Compound & Space group & System & Theory & Remark & Result & measured \\
\hline
epsilon-Ti2N & P42/mnm & - & DFT-r2SCAN & - & density 4.95 g/cm³; cohesive energy 6.18 eV/atom; states at Fermi level 0.454 per eV per atom & density 4.91 g/cm³ (X-ray density) \\
As4S4 & No. 15 & Zn interstitial defect (Zn_i) & r2SCAN+rVV10, against HSE06's band edges & - & defect's donor level, below the conduction-band bottom 1.40 eV; defect's deepest level, from the nearer band edge 0.96 eV & - \\
YTaC2 & No. 166 & - & r2SCAN+rVV10 & - & bulk modulus 225 GPa & - \\
CaWO4 & I41/a & (001) surface & DFT-r2SCAN & - & surface energy 0.58 J/m2 & - \\
Na15Pb4 & No. 220 & (1 1 0) facet & RPBE & relaxed again to a volume 10% larger than its try's & adsorption energy of N by RPBE 1.38 eV & - \\
Zr2Zn3Al & No. 25 & (1 1 1) facet & DFT-r2SCAN & - & adsorption energy of whole CH4 in r2SCAN -0.25 eV & - \\
Heusler Au2HfIn & - & - & DFT-r2SCAN & - & formation energy -0.44 eV/atom & - \\
BiIn2Te3 & Immm & - & r2SCAN+rVV10 & - & bulk modulus 44 GPa & - \\
beta-Na2NpO4 & - & - & r2SCAN+U & - & volume 14.2 Å³/atom & - \\
Cu2GeS3 & No. 44 & - & DFT-r2SCAN & - & net magnetic moment 0.00 μB/atom & - \\
Sc2Ti2O7 & No. 12 & - & DFT-r2SCAN & - & volume 13.1 Å³/atom & - \\
Zr3CoGa3 & Cmcm & - & DFT-r2SCAN & - & bulk modulus 125 GPa & - \\
NiIrCl6 & C2 & - & DFT-HSE06 & - & calculated least direct gap 0.71 eV & - \\
rock salt CaS & - & - & DFT-HSE06 & - & calculated least direct gap 4.30 eV & smallest direct gap 5.34 eV (NaCl structure, 2 K, at X) \\
Pd7Au5 & P-4m2 & (113) surface & DFT-r2SCAN & - & surface energy 1.29 J/m2 & - \\
BaZnTe2O7 & No. 40 & - & HSE06+D3 & - & volume 13.8 Å³/atom & volume 14.12 Å³/atom (296 K, diffraction) \\